Simulation summary

Compound  Space group  Case  Theory  Remark  Volume per atom [A^3/atom]  experimental value
Ru2P  Pnma  -1% biaxial strain in the (001) plane  PBEsol  -  12.8  unstrained Ru2P (Pnma): volume 13.09 Å³/atom (diffraction)
Sr3Zr3Co2Ni2  #8  +0.5% biaxial strain in the (100) plane  PBEsol  -  23.0  -
TaVP2  C2  -0.5% biaxial strain in the (001) plane  r²SCAN  -  14.5  -
CaNiGeH  #129  +1% biaxial strain in the (100) plane  PET-OMat-S (machine-learned potential)  -  15.6  unstrained CaNiGeH (P4/nmm): volume 15.52 Å³/atom (diffraction)
MnFeGe  #194  -0.5% biaxial strain in the (0001) plane  PBEsol  -  11.6  -
TiTaAl2  #47  at 3 GPa  PBE  -  16.2  -
Pd3Au3Ge2  #166  at 4 GPa  MACE-MPA-0 (machine-learned potential)  -  16.4  -
ordered Sn0.75Ge0.25  #12  -  SevenNet-0 (machine-learned potential)  doubtful: it relaxed to a cell whose proportions differ from the given one's by over 8%  26.6  -
cubic cesium lead trichloride  -  -  SCAN  -  35.9  volume 35.22 Å³/atom (diffraction)
B2AlP2As  #156  -  PBE+D3  -  15.1  -
Na2TiWO6  #123  -  r²SCAN  -  11.6  -
YZn3PAs2  #187  +0.75% biaxial strain in the (11-20) plane  PET-OMAD-S (machine-learned potential)  -  25.5  -
BeCu3O4  P3m1  -  PBEsol  -  9.7  -
Pb3Hf2O7  #139  at 1.5 GPa  MACE-MPA-0+D3(BJ) (machine-learned potential)  -  14.8  -
Co6GeSi5  #25  -2.25% uniaxial strain along [001]  CHGNet 0.3.0 (machine-learned potential)  doubtful: it relaxed to a cell whose proportions differ from the given one's by over 8%  11.8  -
CaTiO3  R3m  -  SevenNet-l3i5 (machine-learned potential)  -  12.0  CaTiO3 (Pnma): volume 11.17 Å³/atom (diffraction)